Calculated properties

According to DFT (r2SCAN), Zr2Ti3Cu2 (R3m, rhombohedral) has a V/N of 17.3 Å3/atom.
According to DFT (r2SCAN), Rb7CuAu4O2 (Immm, orthorhombic) has a V/N of 30.7 Å3/atom.
According to DFT (r2SCAN), Mg2ZnWO6 (R3, rhombohedral) has a V/N of 10.6 Å3/atom.
Experimentally, Bi2Te3 (R-3m) has a volume of 33.95 Å³/atom (diffraction). According to r2SCAN+rVV10, Bi2Te3 (C2/m) has a V/N of 34.6 Å3/atom.
According to DFT (r2SCAN), Y2MnPt3Ge4 (P-4m2, tetragonal) has a V/N of 18.3 Å3/atom.
Experiment gives CaSiO3 (P-1) a volume of 13.23 Å³/atom (diffraction). According to DFT (r2SCAN), CaSiO3 (Imma, orthorhombic) has a V/N of 9.1 Å3/atom.
At the DFT (r2SCAN) level, SrIn2SnO6 (R-3, rhombohedral) shows a V/N of 15.6 Å3/atom.
In experiments on MgPt3 (P4/mmm), the volume is 14.00 Å³/atom (diffraction). According to DFT (r2SCAN), MgPt3 (Cmmm, orthorhombic) has a V/N of 15.2 Å3/atom.
At the DFT (r2SCAN) level, La3AcRu (C2/m, monoclinic) shows a V/N of 35.9 Å3/atom.
At the r2SCAN+U level, CuMgRhO4 (Imma, orthorhombic) shows a V/N of 11.0 Å3/atom.
At the DFT (r2SCAN) level, Mg6CoSn2 (P-62m) shows a V/N of 20.9 Å3/atom.
At the DFT (r2SCAN) level, V3Cr2Ru3 (Immm) shows a V/N of 13.3 Å3/atom.
At the DFT (r2SCAN) level, KGd2NbO6 (C2/m, monoclinic) shows a V/N of 14.4 Å3/atom.
According to DFT (r2SCAN), CrTiN (P4/nmm) has a V/N of 10.7 Å3/atom.
According to DFT (r2SCAN), Y2Al2Sn (P4/mbm, tetragonal) has a V/N of 23.7 Å3/atom.
At the DFT (r2SCAN) level, NiRhGaAl (Pmmm, orthorhombic) shows a V/N of 12.7 Å3/atom.
According to DFT (r2SCAN), Y3RhSn3Ge2 (P-62m, hexagonal) has a V/N of 22.6 Å3/atom.
According to DFT (r2SCAN), CaPd3As2 (C2/m, monoclinic) has a V/N of 18.0 Å3/atom.
At the DFT (r2SCAN) level, KZnRhF6 (Imma) shows a V/N of 15.3 Å3/atom.
According to DFT (r2SCAN), Np4Ru7Ge6 (Im-3m, cubic) has a V/N of 16.9 Å3/atom.
Experiment gives Ba13Sn8Si6As22 (I-42m) a volume of 29.01 Å³/atom (296 K, diffraction). According to r2SCAN+rVV10, Ba13Sn8Si6As22 (I-42m, tetragonal) has a V/N of 29.2 Å3/atom.
According to DFT (r2SCAN), CaMg4Sn2 (P42/mnm, tetragonal) has a V/N of 25.3 Å3/atom.
According to DFT (r2SCAN), Sc2Rh5P2 (P4/mmm, tetragonal) has a V/N of 14.9 Å3/atom.
At the DFT (r2SCAN) level, ZrTa2Fe3 (P4/mmm, tetragonal) shows a V/N of 15.0 Å3/atom.